First-principles data

[hybrid DFT (HSE06)] Ag6Mo2O7F3Cl (P3m1), N substituting for O (site 2 of 3), 1 in 14: calculated widest gap near the Fermi level = 2.659 eV, calculated gap between filled and empty levels = 0.000 eV
[HSE12] orthorhombic AgInPtO4 (Imma, #74): calculated widest gap near the Fermi level = 2.463 eV, calculated gap between filled and empty levels = 2.463 eV
[hybrid DFT (HSE06)] orthorhombic CaSnO3, tin-site bismuth, substituted fraction x = 1/8: calculated widest gap near the Fermi level = 2.012 eV, calculated gap between filled and empty levels = 0.776 eV, net spin moment of the cell = 1 μB, largest spin moment on one atom = 0.173 μB [lab value: undoped CaSnO3 (Pnma): band gap 4.4 eV (powder, diffuse reflectance)]
[hybrid DFT (HSE06)] Hf2PtSe3Te3, selenium-site bromine (site 2 of 3) in a sheet, substituted fraction x = 1/9: calculated widest gap near the Fermi level = 0.840 eV, calculated gap between filled and empty levels = 0.000 eV
[r2SCAN+rVV10] orthorhombic YTiNO2 (I212121, #24), neutral oxygen self-interstitial, 40-atom host supercell: calculated widest gap near the Fermi level = 1.476 eV, calculated gap between filled and empty levels = 1.476 eV
[B1WC] monoclinic ordered GaP0.8Sb0.2 (Cm, #8): calculated widest gap near the Fermi level = 1.610 eV, calculated gap between filled and empty levels = 1.610 eV
[DFT (r2SCAN)] monoclinic YAgS2 (C2/m, #12), neutral sulfur vacancy (site 2 of 2), 32-atom host supercell: calculated widest gap near the Fermi level = 1.890 eV, calculated gap between filled and empty levels = 1.890 eV
[WC] rhombohedral ordered Ga0.625Al0.375As (R3m, #160): calculated widest gap near the Fermi level = 0.707 eV, calculated gap between filled and empty levels = 0.707 eV
[r2SCAN+D3(BJ)] monoclinic K4AgAuP2 (C2/m, #12), neutral silver vacancy, 32-atom host supercell: calculated widest gap near the Fermi level = 0.843 eV, calculated gap between filled and empty levels = 0.092 eV
[optB88-vdW] tetragonal Al2GeS (I-42d, #122), germanium-site arsenic, substituted fraction x = 1/8: calculated widest gap near the Fermi level = 1.226 eV, calculated gap between filled and empty levels = 0.000 eV
[HISS] tetragonal KLiCrO4 (I-4, #82), chromium-site tantalum, substituted fraction x = 1/4 (remark: doubtful: the cell's symmetry or starting geometry may have kept it from a lower structure): calculated widest gap near the Fermi level = 4.197 eV, calculated gap between filled and empty levels = 0.000 eV, largest spin moment on one atom = 0.266 μB
[hybrid DFT (HSE06)] α-NiMoO4, nickel-site cadmium (site 1 of 2), substituted fraction x = 1/4: calculated widest gap near the Fermi level = 4.333 eV, calculated gap between filled and empty levels = 4.333 eV, net spin moment of the cell = 6 μB, largest spin moment on one atom = 1.745 μB [lab value: undoped NiMoO4 (C2/m): optical gap 2.81 eV (powder, UV-Vis diffuse reflectance)]